Calculated properties

Task: estimate the PBEsol result for In2F3 [C2/m] (+1.5% biaxial strain in the (001) plane).
Answer: volume 18.3 Å³ per atom

Task: estimate the optB88-vdW result for C$_{2}$H$_{6}$N$_{10}$S$_{2}$ [P$\bar{1}$] ((001) in-plane biaxial strain of -0.5%).
Answer: calculated band gap 2.25 eV

Q: What does HSEsol give for Mg4IrPtAl2 [P-6m2] (+1% biaxial strain in the (0001) plane)?
A: The density of states within about 0.2 eV of the Fermi level is 0.352 states/eV per atom.

Task: estimate the HSE06 result for In2 O7 Ti2 [C2/m] ((001) in-plane biaxial strain of -2%).
Answer: lattice constant a 6.341 Å, lattice constant b 8.899 Å, lattice constant c 5.303 Å, density 4.925 g/cm³, mean distance to the nearest neighbour 1.871 Å and shortest distance from Ti to its first shell of neighbours 1.779 Å

Q: What does HSE06 give for B2 O6 Pb1 Zr1 [R$\bar{3}$]?
A: The volume is 12.5 Å³ per atom.

Task: estimate the optB88-vdW result for Mn$_{2}$AlB$_{2}$ MAB phase ((100) in-plane biaxial strain of -2.4%).
Answer: density of states within about 0.2 eV of the Fermi level 0.565 states/eV per atom, spin polarisation near the Fermi level 6.23 % and largest spin moment on one atom 0.179 μB
Experiment gives unstrained Mn2AlB2 (Cmmm) an ordered moment of 0.71 μB (for Mn, 1.6 K, neutron powder diffraction).

Task: estimate the r2SCAN result for TiMoCo6 [I4/mmm].
Answer: volume 11.1 Å³ per atom

Task: estimate the r2SCAN result for Ga1 Ir2 Sc1 [Fm$\bar{3}$m].
Answer: Poisson's ratio (Hill average) 0.290, longitudinal speed of sound in a polycrystal 5.055 km/s, transverse speed of sound in a polycrystal 2.749 km/s and elastic Debye temperature 369.7 K

Task: estimate the BLYP result for Cs1 La1 O6 Sn2 [P4/mmm].
Answer: calculated band gap 0.77 eV

Q: What does MACE-MPA-0 (machine-learned potential) give for Pb3 Se1 Te2 [C2/c]?
A: The formation energy is -0.47 eV per atom.

Q: What does PBEsol+DMFT give for Al2 Ti5 V1 [R$\bar{3}$m]?
A: The largest lasting moment of a d shell in the paramagnet is 1.008 μB and the largest instantaneous moment of a d shell is 2.045 μB.

Q: What does r2SCAN give for Fe1 Pt2 [I4$_{1}$/amd] (in the ferromagnetic phase)?
A: The lattice constant a is 3.859 Å, the lattice constant c is 23.27 Å, the density is 17.09 g/cm³ and the mean distance to the nearest neighbour is 2.707 Å.